Q: What does DFT-PBE give for Al2Au2Cs (I4/mmm, no. 139)?
A: The V/N is 30.3 A^3/atom.

Task: estimate the r2SCAN+rVV10 result for Tl2Se3 (Cmc21) (no spin).
Answer: V/N 29.0 A^3/atom

Q: What does DFT-PBE give for Co4PrB (P6/mmm, no. 191)?
A: The V/N is 12.9 A^3/atom.
In experiments on it, the volume is 13.02 Å³/atom (diffraction).

Q: What does DFT-PBE give for ReO (rhenium monoxide) (Pm-3m, no. 221)?
A: The V/N is 11.5 A^3/atom.

Q: What does DFT-PBE give for MnInO3 (indium manganite) (P63/mmc, no. 194)?
A: The V/N is 11.9 A^3/atom.

Q: What does DFT-r2SCAN give for johachidolite (AlCaB3O7)?
A: The V/N is 8.5 A^3/atom.
As measured, AlCaB3O7 (Cmme) has a volume of 8.51 Å³/atom (diffraction).

Task: estimate the DFT-PBE result for BaB2O2F4 (C2, no. 5).
Answer: V/N 14.9 A^3/atom

Task: estimate the r2SCAN+U+rVV10 result for Fe(OH)3·H2O (P1).
Answer: V/N 7.1 A^3/atom

Q: What does DFT-r2SCAN give for Mo2CuKO8 (C2/m, no. 12)?
A: The V/N is 16.8 A^3/atom.

Task: estimate the optB86b-vdW result for LuOCl (lutetium oxychloride) (P4/nmm, no. 129).
Answer: V/N 15.9 A^3/atom

Q: What does r2SCAN+rVV10 give for WCuBa2O6 (I4/mmm, no. 139)?
A: The V/N is 13.3 A^3/atom.
Experiment gives WCuBa2O6 (I4/m) a volume of 13.37 Å³/atom (diffraction).

Q: What does DFT-r2SCAN give for BiNa3O4 (C2/m, no. 12)?
A: The V/N is 12.8 A^3/atom.
When BiNa3O4 (P2/c) is measured, the volume is 13.08 Å³/atom (diffraction).

Task: estimate the DFT-r2SCAN result for InCdHg4Ba2 (R-3m, no. 166).
Answer: V/N 29.2 A^3/atom

Task: estimate the DFT-r2SCAN result for ThMn2GaGe (I4mm).
Answer: V/N 19.0 A^3/atom

Q: What does DFT-PBE give for NaNbF6 (sodium hexafluoroniobate) (Fm-3m, no. 225)?
A: The V/N is 19.3 A^3/atom.

Task: estimate the DFT-r2SCAN result for RbSrF3 (rubidium strontium fluoride) (P21/m, no. 11).
Answer: V/N 22.1 A^3/atom